compound & symmetry & case & theory & remark & calculated smallest direct gap [eV] & experiment \\
\hline
GeSi$_3$ & P$\bar{3}$m1 & - & r2SCAN meta-GGA & - & 0.994 & - \\
K$_2$NaCl$_3$ & I4/mmm & biaxially strained by -1% in the (001) plane & vdW-DF-cx & - & 5.188 & - \\
InGa3N4 & P-4m2 & +2.4% biaxial strain in the (001) plane & DFT (PBEsol) & - & 0.840 & InGa3N4 (alloy, P63mc): band gap = 2.55 eV (film, 105 nm, 295 K, optical transmission) \\
aluminium antimonide & - & - & HSE06+SOC & - & 1.818 & smallest direct gap = 2.22 eV (zincblende) \\
InGa$_2$Al$_2$As$_5$ & I$\bar{4}$m2 & biaxially strained by +2% in the (001) plane & DFT (PBEsol) & - & 0.422 & - \\
ZrSn$_2$N$_4$ & Pm & - & HSE06@PBE & - & 1.759 & - \\
AlBNP & P$\bar{6}$m2 & biaxially strained by -0.75% in the (0001) plane & PBE+D3(BJ) & - & 0.937 & - \\
low quartz (silicon dioxide) & - & (0001) biaxial strain, ε$_∥$ = +3.6%, ε$_⊥$ = 0 & HSE06@PBE & - & 7.786 & unstrained SiO2 (P42/mnm): optical gap = 8.75 eV (single crystal, 290 K, optical absorption threshold) \\
PbTiO$_4$ & Cmmm & at the lattice parameters of PbGeO$_4$ & DFT-LDA & doubtful & 1.103 & - \\
wurtzite SiGe & P6$_3$mc & biaxially strained by +2.4% in the (10$\bar{1}$0) plane & PBE0 & - & 1.628 & - \\
Mg3S2Se & Immm & - & r2SCAN meta-GGA & - & 2.957 & - \\
CsSnCl$_2$Br perovskite & P4/mmm & (001) biaxial strain, ε$_∥$ = +3%, ε$_⊥$ = 0 & WC & - & 0.812 & unstrained CsSnCl2Br (alloy, Pm-3m): band gap = 2.42 eV (diffuse reflectance) \\
WMoTe4 & P-6m2 & -1.5% biaxial strain in the (0001) plane & LDA (VWN) & - & 1.048 & - \\
Zn$_5$S$_2$Se$_2$Te & R3m & - & DFT-LDA & - & 0.226 & - \\
Ba$_2$ZrPbO$_6$ & P4/mmm & - & DFT (PBE) & - & 0.513 & - \\
h-tungstic oxide & P6/mmm & +1% strain applied along the [1$\bar{1}$00] axis & DFT (PBEsol) & - & 1.284 & unstrained WO3 (P21/c): smallest direct gap = 3.5 eV (direct optical gap, photoelectrochemical) \\
Sn$_2$SSe$_3$ & - & ultrathin sheet & DFT (PBEsol) & - & 0.907 & - \\
InGaP$_2$ & R3m & at the lattice parameters of InGaAs$_2$ & PBE0 & - & 1.542 & unstrained InGaP2 (CuPt-ordered, R3m): band gap = 1.8 eV (298 K, spontaneously ordered sample, approximate value) \\
Ga$_2$InBN$_4$ & Cm & - & DFT (PBE) & - & 1.163 & - \\
SbGaS$_2$Te & Imm2 & - & SCAN & doubtful: the gap is so narrow that the bands may be crossed or inverted & 0.063 & - \\
Cu$_2$InGaO$_4$ & P$\bar{3}$m1 & +1% strain applied along the [0001] axis & DFT (PBEsol) & - & 0.923 & - \\
InAl$_3$O$_6$ & Cm & biaxially strained by +2.4% in the (010) plane & DFT-LDA & - & 3.136 & - \\
Li$_2$SrSnS$_4$ & I$\bar{4}$2m & -1.2% strain applied along the [100] axis & PBE+D3(BJ) & - & 2.285 & unstrained Li2SrSnS4 (tetragonal, I-42m): band gap = 3.1 eV \\
AuTeI & P2$_1$/c & (010) biaxial strain, ε$_∥$ = +3%, ε$_⊥$ = 0 & PBE0@PBE & - & 2.084 & unstrained AuTeI (P21/c): optical gap = 0.9 eV (approximate value, spectral reflectance) \\